First-principles data

In experiments on CaAuIn2 (Cmcm), the volume is 23.29 Å³/atom (diffraction).
Q: What does HSE06 give for CaAuIn2 (space group Cmcm)?
A: The volume per atom is 23.8 Å3/atom.

Task: estimate the HSE06 result for Pb3Sn2S3Se2 (space group R3m).
Answer: volume per atom 26.8 Å3/atom

Q: What does LDA give for SnPbSi2O8 (space group Cmmm)?
A: The volume per atom is 10.1 Å3/atom.

Task: estimate the r²SCAN result for Cu2HgIn2Se3S2 (space group Cm).
Answer: volume per atom 24.0 Å3/atom

Task: estimate the r2SCAN+D3(BJ)-ATM result for La2YF3Br6 (space group C2/m).
Answer: volume per atom 30.7 Å3/atom

Experiment gives YAuSi (P63mc) a volume of 20.03 Å³/atom (diffraction).
Task: estimate the LDA result for YAuSi (space group P-62m).
Answer: volume per atom 18.6 Å3/atom

Task: estimate the PET-OMat-S+D3(BJ) (machine-learned potential) result for AgBS2 (space group C2/c).
Answer: volume per atom 18.7 Å3/atom

Q: What does r2SCAN-L give for Ti4Si2CN (space group P-3m1)?
A: The volume per atom is 12.6 Å3/atom.

Q: What does rigid-ion Morse (force field) give for ordered Ba0.5Sr0.5O (space group Pmma)?
A: The volume per atom is 19.1 Å3/atom.

Q: What does PET-MAD-S 1.6 (machine-learned potential) give for Cs3Rb3H3Br2Cl (space group Cm)?
A: The volume per atom is 36.4 Å3/atom.

In the lab, MgIn2S4 (Fd-3m) shows a volume of 21.80 Å³/atom (diffraction).
Q: What does PBEsol+D3(BJ) give for magnesium indium sulfide (space group P-42m)?
A: The volume per atom is 23.7 Å3/atom.

Task: estimate the r²SCAN result for CsAlSeS (space group Ama2) (+0.5% uniaxial strain along [001]).
Answer: volume per atom 36.6 Å3/atom

Q: What does HSE06 give for Au2AgZn (space group Pm)?
A: The volume per atom is 16.9 Å3/atom.

As measured, Cr3Si (Pm-3n) has a volume of 11.81 Å³/atom (diffraction).
Q: What does HSE06 give for trichromium silicide (space group Pm-3n)?
A: The volume per atom is 11.0 Å3/atom.

Task: estimate the PBEsol result for YSbO3 (space group R3m) (at 1.5 GPa).
Answer: volume per atom 17.0 Å3/atom

Q: What does HSE06 give for TiIn6 (space group Fm-3m)?
A: The volume per atom is 23.9 Å3/atom.

Task: estimate the rMS-RPBEl result for Sc4Zr2Bi2ON (space group I4/mmm).
Answer: volume per atom 18.7 Å3/atom

Task: estimate the r²SCAN result for Sc3C (space group P63/mcm).
Answer: volume per atom 20.7 Å3/atom

Task: estimate the HSE06 result for LiSr2AsO (space group P4/mmm).
Answer: volume per atom 21.1 Å3/atom

Q: What does vdW-DF3-opt2 give for BeHg3S4 (space group P-43m)?
A: The volume per atom is 22.6 Å3/atom.

Q: What does PBEsol give for Rh2MnAl (space group P4/mmm)?
A: The volume per atom is 13.2 Å3/atom.

Q: What does HSE06 give for TiMo3Si2C6 (space group P3m1) (+1.5% uniaxial strain along [0001])?
A: The volume per atom is 11.9 Å3/atom.

Q: What does OFR2 give for Ti2BP (space group P63/mmc)?
A: The volume per atom is 13.4 Å3/atom.

Task: estimate the r²SCAN result for Ga2AlB3N2As4 (space group Cm).
Answer: volume per atom 14.6 Å3/atom

Q: What does PBEsol give for Ga5Sb3Se3 (space group Pmm2)?
A: The volume per atom is 27.7 Å3/atom.

Task: estimate the BEEF-vdW result for Ti3S2Te4 (space group P3m1) (at 6 GPa).
Answer: volume per atom 22.2 Å3/atom

Task: estimate the r²SCAN result for NaLiSrBr4 (space group Cm) (at 3 GPa).
Answer: volume per atom 27.0 Å3/atom

Q: What does r²SCAN give for Zr3MnO (space group Pm-3m) (-2% uniaxial strain along [110])?
A: The volume per atom is 17.5 Å3/atom.

Task: estimate the HSE06+D3 result for Mg2BrI3 (space group Pm) (-3% uniaxial strain along [010]).
Answer: volume per atom 32.9 Å3/atom

Q: What does GFN1-xTB (tight binding) give for ordered Sn0.375Si0.625 (space group R3m) (at 4 GPa)?
A: The volume per atom is 24.4 Å3/atom.

Task: estimate the r²SCAN result for ordered GaAs0.5Sb0.5 (space group P3m1) (at 6 GPa).
Answer: volume per atom 23.7 Å3/atom

Measurements on HgMoO4 (C2/c) find a volume of 13.58 Å³/atom (diffraction).
Task: estimate the MACE-MPA-0 (machine-learned potential) result for mercury(II) molybdate (space group C2/c).
Answer: volume per atom 15.0 Å3/atom